formula & space group & case & measured & method & remark & result \\
\hline
Sc-Pt-Al compound ScPtAl & Pnma & (001) slab, 7.5 Å thick & - & r²SCAN & - & surface formation energy 1.70 J/m2 \\
titanium chromium gallium sulfide Ti$_{2}$Cr$_{2}$GaS$_{8}$ & Imm2 & neutral Ti-site vacancy, 26-atom supercell & - & HSE06 & - & N(E) within ~0.4 eV of E$_{F}$ 0.025 states/eV per atom; spin polarization around the Fermi energy 73.73 %; net spin magnetic moment per cell 10 μB; largest local spin magnetic moment μ$_{spin}$ 2.922 μB \\
magnesium germanium nitride (110) & I-42d & 8.3 Å thick & - & HSE06 & - & surface formation energy 1.91 J/m2 \\
Al3P2As & Pm & neutral As vacancy (site 1 of 2), 48-atom cell, from the pure elements & - & MACE-MPA-0 (machine-learned potential) & - & formation enthalpy 3.25 eV \\
BaRhPdSb2 & P4/nmm & - & - & optB88-vdW & - & N(E) within ~0.2 eV of E$_{F}$ 0.570 states/eV per atom \\
GeBi$_{2}$S$_{4}$ & R-3m & ultrathin sheet, 1 monolayer & - & LDA & - & directionally averaged hole effective mass (harmonic mean) 0.882 m_0 \\
MgMnAu2 & - & (110) film, about 9 Å thick, with Al for the outermost Mg & - & HSE03 & - & N(E) within ~0.2 eV of E$_{F}$ 0.298 states/eV per atom; spin polarization around the Fermi energy -14.40 %; largest local spin magnetic moment μ$_{spin}$ 4.603 μB \\
Os$_{3}$O$_{6}$Br$_{5}$Cl & Fmm2 & - & - & rev-vdW-DF2 & doubtful: it relaxed to a cell whose proportions differ from the given one's by over 8% & N(E) within ~0.4 eV of E$_{F}$ 0.693 states/eV per atom; enthalpy of mixing ΔH$_{mix}$ from the I4/mmm end members OsO$_{2}$Cl$_{2}$ and OsO$_{2}$Br$_{2}$ 0.003 meV atom⁻¹ \\
Ca-Ru-Sn compound CaRuSn & P4/nmm & - & - & r²SCAN & - & V/N 23.7 Å³/atom \\
breyite (calcium metasilicate) & P-1 & Bi-for-Si substitution (site 1 of 3), substitution level 1/6 & - & r²SCAN+rVV10 & - & substitution energy E$_{sub}$ 8.06 eV \\
TaCuGe & Pnma & (001) surface, 7.4 Å film & - & PBEsol & - & N(E) within ~0.2 eV of E$_{F}$ 0.526 states/eV per atom \\
magnesium cadmium zinc sulfide MgCdZn$_{4}$S$_{6}$ & R3m & neutral Cd-site vacancy, 48-atom supercell & - & HSE06 & - & calculated largest eigenvalue gap in the neighborhood of the Fermi level 2.887 eV; calculated HOMO-LUMO gap 0.000 eV \\
MgAgGaSe3 & Cm & - & - & PET-MAD-S 1.6+D3(BJ) (machine-learned potential) & - & K$_{0}$ 53 GPa \\
Sm-Tl compound SmTl$_{3}$ & Pm-3m & - & volume = 26.16 Å³/atom (diffraction) & SevenNet-l3i5 (machine-learned potential) & - & V/N 27.9 Å³/atom \\
platinum niobium selenide PtNb$_{2}$Se$_{6}$ & C2/m & neutral O in an interstitial position, 27-atom supercell & - & rMS-RPBEl & - & N(E) within ~0.4 eV of E$_{F}$ 0.217 states/eV per atom \\
magnesium zirconium oxide Mg$_{2}$ZrO$_{4}$ & C2/m & - & - & MACE-MPA-0 (machine-learned potential) & without LO-TO splitting & ω$_{max}$(Γ) 672 cm^-1 \\
CsAg3Se2 & C2/m & - & - & HSE06 & - & Cs–neighbour distance averaged over the 20 closest atoms 4.143 Å \\
NbW3Mo6 & P21/m & (100) surface, 14.9 Å film & - & r²SCAN+SOC & - & electron work function 3.52 eV \\
Ti-Mo-Cu compound Ti$_{3}$MoCu$_{2}$ & P4/mmm & (110) slab, 4.4 Å thick & - & EAM (force field) & - & surface formation energy 1.64 J/m2 \\
Ni-Sn compound Ni$_{2}$Sn$_{3}$ & R-3c & (0001) slab, 10.9 Å thick & - & LDA & - & N(E) within ~0.2 eV of E$_{F}$ 0.634 states/eV per atom \\
Ba$_{2}$SiTe$_{4}$ & P2$_{1}$/m & Sr-for-Ba substitution (site 2 of 2), substitution level 1/8 & - & PET-OMat-S (machine-learned potential) & - & substitution energy E$_{sub}$ 0.45 eV \\
YIr2GaSi & P4/nmm & (100) surface, 4.1 Å film & - & PBEsol & doubtful & N(E) within ~0.2 eV of E$_{F}$ 0.382 states/eV per atom \\
Pd-Au-Cu-Sn compound PdAuCuSn$_{2}$ & - & thin (11-20)-oriented layer, ≈9-Å-thick layer with the outermost Sn substituted by Sb, indices in the ordered crystal's lattice basis & - & HSE06 & doubtful & electron work function 4.61 eV \\
rubidium magnesium iron hydride Rb$_{2}$MgFeH$_{6}$ & P-3m1 & neutral Fe interstitial, 60-atom supercell & - & HSE06 & - & calculated largest eigenvalue gap in the neighborhood of the Fermi level 1.457 eV; calculated HOMO-LUMO gap 0.587 eV; net spin magnetic moment per cell 4 μB; largest local spin magnetic moment μ$_{spin}$ 2.559 μB \\
potassium chromite (11-20) & P6$_{3}$/mmc & 4.6 Å thick & - & PBEsol & not the ground state & largest local spin magnetic moment μ$_{spin}$ 2.408 μB \\
Zr-Ta-Ir compound ZrTaIr$_{2}$ & P4/mmm & (110) slab, 4.2 Å thick & - & HLE17 & - & N(E) within ~0.2 eV of E$_{F}$ 1.183 states/eV per atom \\
ordered Rb$_{0.5}$Li$_{0.5}$Br (001) & Immm & 7.7 Å thick & - & HSE06 & - & calculated band-gap energy 4.93 eV \\
ordered V$_{3}$W$_{0.5}$Mo$_{0.5}$ & P4/mmm & - & - & PBEsol & - & N(E) within ~0.4 eV of E$_{F}$ 1.361 states/eV per atom \\
Zr-Ti-In compound Zr$_{2}$TiIn & P4/mmm & neutral Ti-site vacancy, 32-atom supercell & - & HSE06 & - & N(E) within ~0.4 eV of E$_{F}$ 0.825 states/eV per atom \\
Mg-In compound Mg$_{7}$In & C2/m & neutral In-on-Mg antisite defect (next to 2 In and 10 Mg), supercell of 32 atoms, under magnesium-rich conditions & - & r²SCAN & - & formation enthalpy 0.13 eV \\
NiAu4Cu3 & Pmmm & neutral Cu-on-Ni antisite, 32-atom cell & - & r²SCAN & - & average outward breathing displacement of the defect's nearest neighbours 0.011 Å; largest displacement of a host atom 0.020 Å \\
RuRh & P-3m1 & (10-10) surface, 9.3 Å film & - & PBEsol & - & N(E) within ~0.2 eV of E$_{F}$ 1.428 states/eV per atom \\